DFT results

Q: What does DFT-HSE06 give for HgZn2S3 (Cmc21)?
A: The theoretical direct band gap is 2.24 eV.

Q: What does Boltzmann equation in r2SCAN+U, with V's mass set to 180.9 give for Cu2O7V2 (P-1, #2) (temperature: 300, grain: 50, mass of: V, mass: 180.9)?
A: The average frequency-normalised phonon broadening at room temperature from Boltzmann transport in r2SCAN+U with a modified mass for one element is 3.19 %, the coherence fraction κC/κL at room temperature (r2SCAN+U, BTE, one element's mass changed) is 18.15 %, the four-phonon scattering fraction for heat-carrying phonons at room temperature (BTE, r2SCAN+U, one element's mass changed) is 16.4 % and the phonon MFP at 50% κL accumulation at room temperature from the r2SCAN+U BTE with the atomic mass of one element modified is 24.7 nm.

Q: What does DFT-r2SCAN give for CuMnO2 (C2/m, #12) (remark: without scattering by spins)?
A: The κph,a (300 K, r2SCAN BTE) is 9.58 W/(m·K), the lattice thermal conductivity along the b axis at room temperature (BTE, r2SCAN) is 25.12 W/(m·K), the κL along c at room temperature (r2SCAN-BTE) is 29.43 W/(m·K), the isotope-pure κph at room temperature, averaged over directions (BTE, r2SCAN) is 21.80 W/(m·K) and the lattice thermal conductivity along the most conductive direction at room temperature (BTE, r2SCAN) is 30.26 W/(m·K).

In experiments on IK3O (Pm-3m), the volume is 29.49 Å³/atom (diffraction).
Task: estimate the r2SCAN, at 300 K with vibrations result for IK3O (Pm-3m, #221).
Answer: equilibrium volume at room temperature (r2SCAN + phonons) 30.58 Å³ per atom

Task: estimate the derived from AMSET without the carriers' screening of phonons (r2SCAN's bands fitted to HSE06's, with spin-orbit coupling), and from the phonons' Boltzmann equation (r2SCAN+rVV10) result for ilmenite-type O3SnTi.
Answer: maximum p-type thermoelectric figure of merit at 900 K (κL scaled from 300 K) 0.076

Q: What does r2SCAN+rVV10 give for Ag2Ba2CeS5 (C2/m, #12)?
A: The enthalpy of formation is -1.70 eV per atom.

Q: What does DFT-r2SCAN give for TiCuIn (Cmcm)?
A: The modulus of rigidity is 54 GPa and the tensile modulus is 140 GPa.

Task: estimate the DFT-r2SCAN result for CaGeO3 wollastonite (P-1).
Answer: κph,a (300 K, r2SCAN BTE) 2.87 W/(m·K), lattice thermal conductivity along the b axis at room temperature (BTE, r2SCAN) 2.73 W/(m·K), κL along c at room temperature (r2SCAN-BTE) 2.31 W/(m·K), κ-weighted median phonon MFP (r2SCAN, BTE, 300 K) 39.0 nm, isotope-pure κph at room temperature, averaged over directions (BTE, r2SCAN) 2.66 W/(m·K) and relative weight of four-phonon processes in the scattering of heat-conducting phonons at room temperature (r2SCAN Boltzmann transport) 18.4 %

Task: estimate the DFT-r2SCAN result for O9Ra3Ru2 (R-3c, #167).
Answer: theoretical bandgap 0.00 eV

Task: estimate the AMSET without the carriers' screening of phonons (r2SCAN's bands fitted to HSE06's, with spin-orbit coupling) result for GeLi2Se3 (Cmc21, #36).
Answer: POP share of the total electron scattering rate at 600 K (pure crystal) 92 %, n-type power factor anisotropy at 600 K (AMSET, best-axis peak over worst-axis value at the same doping) 2.5, (S²σ)_max along the best-performing axis (n-type, T = 600 K, AMSET) 8.6 μW/(cm K²), electrical conductivity σ calculated with AMSET for 10¹⁹ cm⁻³ electron doping at 600 K 12 S/cm and μe (n = 10¹⁹ cm⁻³, 600 K, AMSET) 7 cm²/(V s)

Q: What does strained cells' levels (r2SCAN, without spin-orbit coupling) give for Sr3AsP2 (P-62m) (temperature: 600, bands: hse06, carriers: holes, doping: 19)?
A: The hole deformation potential Ξh is 2.5 eV.

Task: estimate the the RPA on the rivals' mixture (on r2SCAN's orbitals) result for Sc2SbS (Pnma).
Answer: RPA energy with respect to decomposition products -22 meV/atom

Q: What does DFT-r2SCAN give for PdY4Zn (F-43m, #216)?
A: The bulk modulus B0 is 58 GPa.

Q: What does DFT-r2SCAN give for Ti3Nb2Mo (C2/m)?
A: The cell volume per atom is 17.1 Å³ per atom.

Task: estimate the r2SCANh result for GaNaO5Te (C2/c, #15).
Answer: enthalpy of formation -1.64 eV per atom

Task: estimate the DFT-r2SCAN result for TlDy3Te2 (C2/m).
Answer: bulk modulus B0 58 GPa